Calculated properties

At the DFT-PBEsol level, the Ta$_\text{W}$ defect in W$_{2}$ReO$_{9}$ (tungsten rhenium oxide) (P$\bar{3}$m1) (x_Ta = 16.7%) shows a length of lattice vector a of 5.381 Å, a cell parameter along the c axis of 6.592 Å, an average of the 6 shortest interatomic distances from the doping site of 1.958 Å and a volume change per atom of 0.867 %.
At the PET-OMat-S (machine-learned potential) level, Si2GeC (P-4m2) shows a cell volume per atom of 15.3 A^3/atom.
According to MACE-MPA-0+D3(BJ) (machine-learned potential), the (10-10) surface of NaBaP (P-62m) (6.8 Å film) has a specific surface energy of 0.81 J/m².
According to DFT-PBE, ordered In$_{0.5}$Ga$_{0.5}$P (P3m1) has a length of lattice vector a of 4.051 Å and a cell parameter along the c axis of 19.91 Å.
According to DFT (LDA), a (11$\bar{2}$0)-oriented surface of greenockite (CdS) (d$_{slab}$ = 10.5 Å) has a VBM depth below vacuum of 6.27 eV. In the lab, CdS (P63mc) shows an ionisation energy of 7.26 eV (photoemission).
At the DFT-PBEsol level, a (001)-oriented surface of B1 LaSb (d$_{slab}$ = 13.1 Å) shows a specific surface energy of 0.58 J/m².
At the PBE0@PBE level, a sheet of 4H-SnS$_{2}$ (1L) shows a theoretical VBM–CBM gap of 3.10 eV. In experiments on bulk SnS2 (4-layer polytype, P63mc), the band gap is 2.22 eV (optical absorption).
According to DFT-PBE, a (11$\bar{2}$0)-oriented surface of GeSi$_{2}$ (P3m1) (slab thickness 7.8 Å, H-passivated) has a conduction band minimum below the vacuum level of 3.42 eV.
According to DFT (r2SCAN), Ni2MgSn (Fm-3m) has a DOS within ~0.4 eV of E$_{F}$ of 0.517 states/eV per atom.
According to PET-MAD-S 1.6 (machine-learned potential), the Ca$_\text{La}^{×}$ defect in intermetallic CaLaCd$_{2}$ (Fm$\bar{3}$m) (supercell size: 32 atoms, reference: pure elements) has a formation energy of 0.18 eV.
According to PBE+D3, ordered SnSe$_{0.25}$S$_{1.75}$ (P3m1) has an elastic modulus C$_{13}$ of 13.49 GPa, an elastic modulus C$_{33}$ of 26.01 GPa and an elastic modulus C$_{44}$ of 9.77 GPa.
At the DFT-PBEsol level, a neutral I vacancy (next to 2 Cd and 1 Mg) in a sheet of MgCdI4 (36-atom cell) shows a vertical distance between the top and bottom atoms of 3.576 Å, a mean outward relaxation of the nearest neighbours around the defect of 0.328 Å and a largest displacement magnitude among host-lattice atoms of 0.365 Å.
According to DFT-PBE, the Hf$_\text{Nb}$ defect in ordered Ta$_{0.5}$Nb$_{0.5}$P (Imm2) (20% Hf-doped, -2% (001) epitaxial strain ({001} in tetragonal indexing)) has a length of lattice vector a of 3.265 Å, a cell length b of 3.280 Å, a cell parameter along the c axis of 11.79 Å, an average of the 6 shortest interatomic distances from the doping site of 2.563 Å and a volume change per atom of 1.007 %.
At the DFT-PBE level, the V$_\text{N}^{×}$ defect (next to 6 Ti) in ordered Zr$_{0.5}$Ti$_{0.5}$N (R$\bar{3}$m) (supercell size: 32 atoms, reference: pure elements) shows a formation energy of 2.45 eV.
At the PET-OMat-S (machine-learned potential) level, the (11-20) surface of NiSnAs2 (R3m) (6.0 Å film) shows a specific surface energy of 0.50 J/m².
According to DFT-PBEsol, TiHfCN (R3m) has a cell volume per atom of 10.7 A^3/atom.